{"compound": "AgInAsCl", "space_group": "P3m1, trigonal", "method": "PBEsol", "bulk modulus K [GPa]": 43}
{"compound": "Ta2NbN3", "space_group": "P-62c, hexagonal", "system": "neutral Ta_Nb, supercell size: 36 atoms, reference: pure elements", "method": "PBEsol", "defect formation energy [eV]": -0.04}
{"compound": "Co2Cu", "space_group": "I4/mmm, tetragonal", "method": "MEAM (force field)", "remark": "without LO-TO splitting", "highest optical phonon frequency at Γ [1/cm]": 226}
{"compound": "MgO", "space_group": "Fm-3m", "system": "Cu substituting for Mg, 1 in 16", "method": "r2SCAN", "substitution energy E_sub [eV]": 5.23}
{"compound": "NbMoSe4", "space_group": "P-3m1", "method": "LDA", "remark": "doubtful: it includes the strain energy of another functional's geometry", "enthalpy of formation [eV atom⁻¹]": -0.80}
{"compound": "B20 NiSi", "space_group": "P213", "system": "(001) surface, 4.5 Å film", "method": "PBE", "mean nearest-neighbour (NN) spacing [Å]": 2.300, "slab thickness between the outermost nuclei [Å]": 2.856, "minimum nearest-neighbour distance [Å]": 2.283}
{"compound": "Ni3Sn3Bi", "space_group": "Cm", "system": "(010) surface, 6.1 Å film", "method": "r2SCAN", "near-Fermi-level density of states (DOS, window half-width ≈ 0.2 eV) [states/eV per atom]": 0.600}
{"compound": "CaIn2As2", "space_group": "P63/mmc, hexagonal", "method": "PBE", "cell length a [Å]": 4.218, "unit-cell edge length c [Å]": 17.88, "lab value": "a = 4.148, c = 17.726 Å (hexagonal EuIn2P2 type, single crystal, 200 K, single-crystal X-ray diffraction)"}
{"compound": "carbon", "system": "N_C in a sheet, 12.5% N-doped, at an in-plane biaxial strain of +1.5%", "method": "RPBE", "remark": "doubtful", "work function φ [eV]": 3.56}
{"compound": "SbVSe4", "space_group": "Imma", "system": "(110) surface, 5.2 Å film", "method": "PBEsol", "calculated band gap [eV]": 0.00}
{"compound": "Cd3Hg2Se5(100) slab", "space_group": "I-4m2, tetragonal", "system": "8.7 Å slab", "method": "PBEsol", "surface energy σ [J/m²]": 0.27}
{"compound": "lithium hexafluoroplatinate(IV)", "space_group": "P42/mnm, tetragonal", "system": "(001) surface, 9.2 Å slab", "method": "HSE06@PBE", "E_vac − E_VBM [eV]": 8.53}
{"compound": "elemental selenium(110) slab", "space_group": "Pbam, orthorhombic", "system": "18.1 Å slab", "method": "PBEsol", "remark": "doubtful: differences from other cells or methods may come from unequal k-meshes, smearings or other settings", "surface energy σ [J/m²]": 0.11, "lab value": "Se (P3121): mean surface energy 0.291 J/m² (sessile drop)"}
{"compound": "InGaSeTe", "space_group": "R3m", "method": "PBE+D3", "remark": "doubtful: it includes the strain energy of another functional's geometry", "enthalpy of formation [eV atom⁻¹]": -0.39}
{"compound": "A15 Nb3Ga", "system": "neutral v_Ga, in the niobium-rich limit, using a cell of 32 atoms", "method": "r2SCAN", "defect formation energy [eV]": 3.01}
{"compound": "TiZrGe2Si2", "space_group": "F222, orthorhombic", "method": "LDA", "near-Fermi-level density of states (DOS, window half-width ≈ 0.4 eV) [states/eV per atom]": 0.377}
{"compound": "Sn2GeSi(11-20) slab", "space_group": "R3m, rhombohedral", "system": "6.5 Å thick hydrogen-passivated film", "method": "PET-OMAD-S (machine-learned potential)", "surface energy referenced to the bulk and molecular H2 [J/m²]": 0.355}
{"compound": "potassium tetrafluoroiodate(III)", "space_group": "Fmmm, orthorhombic", "system": "Te_I, 1 of 4 replaced", "method": "AM05", "remark": "doubtful: it includes the strain energy of another functional's geometry", "substitution energy E_sub [eV]": -1.06}
{"compound": "Na3AlP2", "space_group": "C2/c, monoclinic", "system": "neutral v_Al, 24-atom supercell", "method": "optB86b-vdW", "cell spin magnetic moment [Bohr magnetons]": 2.998, "largest single-site spin moment (m_max) [Bohr magnetons]": 0.260}
{"compound": "Au6AsPS6", "space_group": "R3, rhombohedral", "method": "PET-MAD-S 1.6 (machine-learned potential)", "G_VRH [GPa]": 8.87, "E_Hill [GPa]": 24.18, "highest zone-center phonon frequency of the computed cell [1/cm]": 415.2, "excess enthalpy over a mechanical mixture of R3c Au3AsS3 and R3c Au3PS3 [meV/atom]": 0.938, "VRH Poisson's ratio": 0.362, "vL (polycrystal) [km/s]": 2.272}
{"compound": "Ga6Te3Se2S", "system": "2D sheet", "method": "LDA", "enthalpy of formation [eV atom⁻¹]": -0.41}
{"compound": "ZrSnS4", "space_group": "P2/m, monoclinic", "system": "2D sheet, 1-layer-thick film", "method": "rev-vdW-DF2", "calculated band gap [eV]": 0.22}
{"compound": "PbSnO2", "space_group": "P4mm, tetragonal", "system": "2D sheet, 3-layer", "method": "LDA", "remark": "doubtful", "conduction band minimum below the vacuum level [eV]": 2.42}
{"compound": "Mn2SSe", "space_group": "R-3m, rhombohedral", "system": "neutral S_Se, supercell size: 28 atoms, reference: pure elements", "method": "PBEsol", "defect formation energy [eV]": -0.35}